Simulation summary

Within derived from AMSET without the carriers' screening of phonons (r²SCAN's bands fitted to HSE06's, with spin-orbit coupling), and from the phonons' Boltzmann equation (r²SCAN), GaCsS2-mC16 (space group C2/c) is found to have a figure of merit zT at 600 K and optimal electron doping, with κ_l scaled from its 300 K value of 0.214. tetragonal Pd2PrO4 (space group I4_1/a) was studied in PBEsol, where its bulk modulus B_0 equals 164 GPa. cubic PdSi64 (space group P-43m) was studied in r2SCAN, where its magnetization M equals 0.00 μB/atom. Within r2SCAN, orthorhombic Nb4SiC2 (131) (space group Cmcm) is found to have a surface energy γ of 2.27 J m⁻². Within r²SCAN+rVV10, monoclinic MgHo4S7 (10-1) (space group C2/m) (remark: perhaps lowered by a distortion) is found to have a surface energy γ of 0.86 J m⁻². orthorhombic magnesium silicon nitride (space group Pna2_1) was studied in AMSET without the carriers' screening of phonons (r²SCAN's bands fitted to HSE06's, with spin-orbit coupling), where its AMSET hole drift mobility at T = 900 K equals 2 cm² V⁻¹ s⁻¹, its maximum p-type power factor at 900 K from AMSET equals 5.6 μW/(cm K²), its Seebeck coefficient calculated with AMSET at 900 K and a hole concentration of 10¹⁹ cm⁻³ equals 546 μV K⁻¹, its peak p-type ZT at 900 K with an assumed lattice thermal conductivity equals 0.43, its hole mobility μ_h at 900 K along the second-highest-mobility axis (AMSET) equals 1 cm² V⁻¹ s⁻¹ and its polar optical phonon scattering rate of holes in the pure crystal at 900 K equals 371.1 per ps. Cs2AgAlCl6 (space group Fm-3m) (carriers: both) was studied in PBEsol, with HSE06's band energies, where its ambipolar carrier mobility equals 2.32 cm² V⁻¹ s⁻¹. Within r2SCAN, hexagonal Mn3Ge (space group P63/mmc) is found to have a mass per unit volume of 7.22 g/cm^3, an E_compound − E_competing phases of 36 meV per atom, an atomisation energy per atom of 3.51 eV/atom and a total DOS at the Fermi energy of 0.59 per eV per atom. Within DD-RSH-CAM, orthorhombic Be2PN3 (space group Cmc2_1) is found to have a theoretical E_g of 7.32 eV. monoclinic GaZnLuO4 (space group P2/m) was studied in r2SCAN, where its bulk modulus B_0 equals 175 GPa. Within r2SCAN, rhombohedral PdFe2MgO6 (space group R3) is found to have a G-modulus of 85 GPa and an E-modulus of 222 GPa. Within PBEsol, B2 cobalt aluminide is found to have a bulk modulus B_0 of 195 GPa. When it is measured, the bulk modulus is 162 GPa. tetragonal In2Se2S (space group I4_1md) was studied in r2SCAN, where its G-modulus equals 9 GPa and its E-modulus equals 24 GPa. hexagonal lithium borocarbide (LiBC) (space group P6_3/mmc) was studied in r2SCAN, where its lattice thermal conductivity along the a axis at room temperature from the Boltzmann transport equation with r2SCAN equals 129.39 W m-1 K-1, its lattice thermal cond. κ_latt ∥ b (T = 300 K, r2SCAN, Boltzmann eq.) equals 129.39 W m-1 K-1, its κ_L along c at room temperature (r2SCAN-BTE) equals 27.11 W m-1 K-1, its phonon MFP at 50% of cumulative κ_L at room temperature from the Boltzmann transport equation with r2SCAN equals 40.9 nm, its average LTC at room temperature excluding isotope scattering, from r2SCAN Boltzmann transport calculations equals 108.19 W m-1 K-1 and its four-phonon contribution to the total scattering rate of heat-carrying phonons at room temperature (BTE, r2SCAN) equals 10.9 %. Within linear response in r²SCAN, tetragonal Tc2Si (space group I4/mmm) is found to have a dimensionless e-ph coupling constant of 0.44. Within r2SCAN, FeNi4 (space group I4/m) is found to have a largest site-resolved magnetic moment of 3.09 μB, a saturation magnetization of 1.26 T, a magnitude of the spin polarization at the Fermi level of 72 % and an energy of the lowest non-ferromagnetic order relative to the ferromagnetic state of 70 meV per magnetic atom. In the lab, FeNi4 (Fm-3m) shows a saturation magnetisation of 1.06 T.